How well do first-principles methods describe NaPb (I41/acd)?

Volume. In the lab it is 31.04 Å³/atom (diffraction). Calculations give 31.26 Å³/atom with r2SCAN.

Formation energy. In the lab it is -45.9 kJ/mol, or -0.238 eV/atom (formation enthalpy, 298 K) and -11 kcal/mol, or -0.239 eV/atom (formation enthalpy, 298 K). Calculations give -0.274 eV/atom with r2SCAN.